- GaB₂N₂P in P3m1: DFT-LDA calculated band gap E_g 0.58 eV
- Ru2CoNiPt4 in R-3m: GGA-PBEsol ρ 16.45 g/cc, mean nearest-neighbour (NN) spacing 2.545 Å, cell length a 4.276 Å, unit-cell parameter c 21.04 Å, mean radius of the first coordination shell around the platinum site 2.759 Å
- MgZnO₂ in Cm, uniaxially strained by -3% along [100]: LDA (VWN) calculated band gap E_g 1.91 eV; vs observed: Mg0.5Zn0.5O (alloy): band gap 4.5 eV (film, metastable solid solution)
- CsCl-type MgTl, (001)-plane biaxial strain: +1.5%: r2SCAN meta-GGA cell volume per atom 24.2 Å³/atom; vs observed: unstrained MgTl (Pm-3m): volume 23.88 Å³/atom (diffraction)
- Li2GeO3 in Cmc21, +0.5% biaxial strain in the (010) plane: PBE+D3(BJ) CBM effective mass 0.53 m_0
- Ti₃VSi₄ in Pm: GGA-PBEsol formation energy from the elements -0.74 eV atom⁻¹
- CoZnOS in P3m1: PBE+U largest atomic spin magnetic moment 2.588 μB
- Ta3Ti2V2C7 in R-3m, +0.75% biaxial strain in the (11-20) plane: GGA-PBEsol D(E) averaged from about 0.4 eV below to about 0.4 eV above E_F 0.359 states/eV per atom, strain energy 2.269 meV per atom, mean in-plane stress σ_∥ (positive = tensile) 4.845 GPa
- Li₅NCl₂ in R3̄m, [11̄00] axis strained by +1.5%, remaining dimensions unchanged: r2SCAN meta-GGA lowest zone-centre optic mode frequency (negative when imaginary) 101.3 cm⁻¹, mean electronic dielectric constant ε_∞ 3.374, polarization-averaged long-wavelength refractive index 1.837
- Mg₂HfZrO₆ in P4/mmm: GGA-PBEsol cell volume per atom 13.4 Å³/atom
- Mg₄ZnSb in R3̄m: PET-OMAD-S (machine-learned potential) polycrystalline shear modulus in the Voigt-Reuss-Hill approximation 24.14 GPa, Hill-averaged Young's modulus 60.41 GPa, single-crystal elastic constant C11 67.16 GPa, single-crystal elastic constant C12 27.93 GPa, single-crystal elastic constant C13 23.86 GPa, single-crystal elastic constant C33 79.19 GPa
- Ta₆NbC₇ in Immm, (010)-plane biaxial strain: -2%: r2SCAN meta-GGA cell length a 3.091 Å, length of lattice vector b 4.496 Å, unit-cell parameter c 21.66 Å, ρ 13.93 g/cc, mean nearest-neighbour (NN) spacing 2.183 Å, smallest first-neighbour distance of tantalum 2.176 Å
- GeBi₂Se₂Te₂, freestanding sheet, in-plane uniaxial ε = -1%, ⊥ shortest lattice translation: r2SCAN meta-GGA (remark: doubtful) ionization energy 4.51 eV
- LiPt₂S₃ in R3̄m: GGA-PBEsol hole eff. mass (directional harmonic avg.) 0.726 m_0, polycrystalline shear modulus in the Voigt-Reuss-Hill approximation 14.62 GPa, Hill-averaged Young's modulus 39.93 GPa, single-crystal elastic constant C11 115.0 GPa, single-crystal elastic constant C12 44.85 GPa
- Ba2SrTi3O9 in P4mm, +0.5% biaxial strain in the (100) plane: GGA-PBE CBM effective mass 0.64 m_0
- GeSb₂STe₃, freestanding sheet: RPBE (remark: doubtful) electron affinity χ 4.50 eV
- InGa₃Al₄N₈ in Cm, uniaxially strained by +0.5% along [001]: GGA-PBEsol hole eff. mass (directional harmonic avg.) 0.762 m_0, strain energy 0.224 meV per atom, σ (uniaxial, tension positive) 1.374 GPa
- HfTa₃Si₄ in Pmm2, P = 7.5 GPa: GGA-PBE cell length a 3.252 Å, length of lattice vector b 8.044 Å, unit-cell parameter c 4.848 Å, ρ 10.92 g/cc, mean nearest-neighbour (NN) spacing 2.651 Å, smallest first-neighbour distance of hafnium 2.699 Å
- Ni₂Al₅ in I4/mmm: GGA-PBE calculated band gap E_g 0.00 eV
- Bi₃AlN₄ in P4̄3m: PET-MAD-S 1.6 (machine-learned potential) (remark: doubtful: the cell is unstable against strain in DFT) single-crystal elastic constant C11 126.9 GPa, single-crystal elastic constant C12 95.29 GPa, single-crystal elastic constant C44 -110.6 GPa
- TiMoN₂ in P3̄m1, (0001)-plane biaxial strain: +1.5%: GGA-PBE Fermi velocity averaged over the Fermi surface 3.189 10⁵ m/s, strain energy 8.283 meV per atom, mean in-plane stress σ_∥ (positive = tensile) 8.629 GPa
- gallium(III) antimonide in F4̄3m, using the InSb cell parameters: GGA-PBE (remark: doubtful) longitudinal acoustic velocity (polycrystalline average) 2.959 km s⁻¹, aggregate shear-wave velocity V_S 2.042 km s⁻¹, Debye temperature (elastic) 199.3 K; vs observed: unstrained GaSb (cubic, F-43m): Debye temperature 269 K (300 K)
- copper indium oxide in P4mm: DFT-LDA (remark: doubtful: it includes the strain energy of another functional's geometry) formation energy from the elements -0.92 eV atom⁻¹
- Ga3AlPAs3 in Cm: WC calculated band gap E_g 0.90 eV
- Cs₂NaCoF₆ in R3̄m, (0001)-plane biaxial strain: -0.5%: GGA-PBE largest atomic spin magnetic moment 1.837 μB
- In₅PAs₄ in I4̄, (001)-plane biaxial strain: -2%: SevenNet-0 (machine-learned potential) strain energy 4.753 meV per atom, mean in-plane stress σ_∥ (positive = tensile) -1.351 GPa
- CdTeMoO₆ in P4̄2₁m, (001)-plane biaxial strain: +1%: PET-MAD-S 1.6+D3(BJ) (machine-learned potential) strain energy 1.573 meV per atom, mean in-plane stress σ_∥ (positive = tensile) 1.791 GPa
- In₂Hf₂O₇ in C2/m: DFT-LDA CBM effective mass 0.46 m_0
- alpha-iron disilicide: RPBE D(E) averaged from about 0.2 eV below to about 0.2 eV above E_F 0.389 states/eV per atom, Fermi velocity averaged over the Fermi surface 2.293 10⁵ m/s
- zinc-blende cadmium monosulfide in F4̄3m, P = 8 GPa: GGA-PBE calculated band gap E_g 1.23 eV; vs observed: CdS (sphalerite, F-43m) at ambient pressure: band gap 2.42 eV (298 K)
- HgMnAl₄Se₈ in F4̄3m: GGA-PBEsol (remark: not the ground state) CBM effective mass 0.07 m_0
- Zn2STe in P3m1: DFT-LDA cell volume per atom 22.6 Å³/atom